DFT (PBEsol) run on In₄Ga₂P₅As (space group Pm), neutral vacancy on the In sublattice (site 1 of 4), 24-atom cell (remark: doubtful: the moment doesn't fit the electron count, so bands are partly filled on this k-mesh) finished: net spin magnetisation per cell = 0.713 μB, largest local spin magnetic moment μ_spin = 0.182 μB
DFT (PBEsol) run on HfMn₅O₆ (space group P-6) (remark: not the ground state) finished: V/N = 10.8 Å^3/atom
DFT-LDA run on CdGa₂GeO₆(001) (space group C2/c), 10.5 Å film (remark: doubtful: it includes the strain energy of another functional's geometry) finished: γ_surf = 1.22 J m-2
r2SCAN meta-GGA run on Nb₂Ni₇ (space group C2/m) finished: unit cell dimension a = 4.538 Å, unit cell dimension b = 7.999 Å, c lattice constant = 6.169 Å, mass density = 9.266 g/cm3, average nearest-neighbor distance = 2.382 Å, interaxial angle β in the conventional cell = 107.2 degrees
r²SCAN+rVV10 run on Cd₃Zn₄O₇ (space group Cm), Ni incorporated on the Zn sublattice (site 4 of 4), 1 in 8 finished: net spin magnetisation per cell = 2.056 μB, largest local spin magnetic moment μ_spin = 1.642 μB
vdW-DF-C09 run on Sr₄In₈O₁₅N (space group Pm) finished: largest local spin magnetic moment μ_spin = 0.658 μB
HSE06 hybrid DFT run on brownmillerite-type Sr₂In₂O₅ finished: theoretical largest Eg near the Fermi energy = 2.306 eV, theoretical ε(lowest unoccupied) − ε(highest occupied) = 2.306 eV
SevenNet-l3i5 (machine-learned potential) run on β-MoGe2 (space group I4/mmm), (100) surface, 6.6 Å film finished: γ_surf = 1.33 J m-2
r2SCAN meta-GGA run on CoNiAs (space group Pnma), (010) surface, 3.5 Å film finished: theoretical bandgap = 0.00 eV
r2SCAN meta-GGA run on LaIrRhSb₂ (space group P4/nmm), neutral Sb on the Rh site, 30-atom cell finished: electronic DOS in a window of about ±0.4 eV centered on the Fermi energy = 0.464 states/eV per atom
MACE-MPA-0 (machine-learned potential) run on Li₂SnPb₃Cl₁₀ (space group P1) (remark: doubtful: it relaxed to a cell whose proportions differ from the given one's by over 8%) finished: G_VRH = 5.04 GPa, modulus of elasticity (Hill average) = 13.67 GPa, largest normal-mode wavenumber at the simulation cell's Brillouin-zone center = 306.7 1/cm, ΔE_mix vs. P1 LiSn₂Cl₅ and P1 LiPb₂Cl₅ = 0.230 meV per atom, Poisson's ratio (Hill) = 0.357, polycrystalline longitudinal elastic wave velocity vl = 2.468 km s⁻¹
r²SCAN+D3(BJ)-ATM run on Sr₂SiO₄ (space group Fddd) finished: ΔEf = -3.29 eV/atom [measured: Sr2SiO4 (phase not stated): formation enthalpy = -549.99 kcal/mol (298 K)]
DFT (PBEsol) run on ScNb₂Rh₉ (space group P4/mmm), neutral N in an interstitial position, 48-atom cell, from the pure elements finished: E_f = -0.26 eV
r2SCAN meta-GGA run on WMoGeSi3 (space group P4/mmm), Ta substituting for W (next to 2 Ge and 8 Si), 1 in 8 finished: electronic DOS in a window of about ±0.4 eV centered on the Fermi energy = 0.162 states/eV per atom
HISS run on Sc₃Rh₄Zn(10-10) (space group R-3m), 5.1 Å film finished: E_vac − EF = 3.61 eV
r²SCAN-L run on NbVMo2Pt8 (space group Fmmm) finished: ΔEf = -0.48 eV/atom
BEEF-vdW run on LaYSbO₂ (space group I4mm), N incorporated on the O sublattice, 1 in 10 finished: electronic DOS in a window of about ±0.4 eV centered on the Fermi energy = 0.182 states/eV per atom
DFT (PBEsol) run on Cu₃BiS₄ (space group Pmn2₁) finished: lowest ω_opt(Γ) (< 0 if imaginary) = 28.51 1/cm
HISS run on Y₂PtIn(110) (space group P4/mmm), 5.0 Å film finished: electronic DOS in a window of about ±0.2 eV centered on the Fermi energy = 0.654 states/eV per atom
HSE06 hybrid DFT run on RbSb (space group P2₁2₁2₁) finished: ΔEf = -0.49 eV/atom [measured: formation enthalpy = -100 kJ/mol (298.15 K, National Bureau of Standards selected value)]
vdW-DF-C09 run on TiMoSi (space group Pnma), neutral Mo on the Si site, 24-atom cell, from the pure elements (remark: doubtful: it includes the strain energy of another functional's geometry) finished: E_f = 3.88 eV
r²SCAN+rVV10 run on CaLa2Cu2Al7 (space group C2/m), neutral Cu-on-La antisite, 36-atom cell finished: electronic DOS in a window of about ±0.4 eV centered on the Fermi energy = 0.392 states/eV per atom
DFT (PBEsol) run on Ti₂Al₃ (space group P4/m) finished: lowest ω_opt(Γ) (< 0 if imaginary) = 186.3 1/cm
r²SCAN+rVV10 run on Ge₃Sb₂SeTe₅ (space group Cm) finished: unit cell dimension a = 7.189 Å, unit cell dimension b = 4.153 Å, c lattice constant = 21.28 Å
r²SCAN0 run on In₂Al₄P₃Sb₃ (space group P3m1), Zn incorporated on the In sublattice (next to 3 P and 1 Sb), 1 in 8 (remark: doubtful) finished: net spin magnetisation per cell = 0.000 μB, largest local spin magnetic moment μ_spin = 0.000 μB
MACE-MPA-0 (machine-learned potential) run on Ca₃Nb₃Ir₆AlZn₂ (space group F222) finished: V/N = 19.4 Å^3/atom
r²SCAN+rVV10 run on Co3In7 (space group Im-3m), neutral Co-on-In antisite (7-fold site), 40-atom cell, In-rich finished: E_f = 1.06 eV
r²SCAN+rVV10 run on ordered WTe₁.₂₅S₀.₇₅ (space group Cm) finished: ΔEf = -0.39 eV/atom
r2SCAN meta-GGA run on Sr₃Fe₂O₄Cl₂ (space group I4/mmm), neutral vacancy on the Fe sublattice, 33-atom cell, from the pure elements finished: E_f = -0.07 eV
r2SCAN meta-GGA run on MgFeC₂O₆ (space group R-3), Cr incorporated on the Fe sublattice, 1 in 4 finished: electronic DOS in a window of about ±0.4 eV centered on the Fermi energy = 0.200 states/eV per atom, spin polarization near the Fermi level = -29.83 %, net spin magnetisation per cell = 15.96 μB, largest local spin magnetic moment μ_spin = 3.582 μB
r2SCAN meta-GGA run on Ni2B (space group I4/mcm) finished: electronic DOS in a window of about ±0.4 eV centered on the Fermi energy = 0.620 states/eV per atom
PET-OMAD-S (machine-learned potential) run on Ba₂Mg₂Ag₂AlGa (space group Pm) finished: V/N = 28.1 Å^3/atom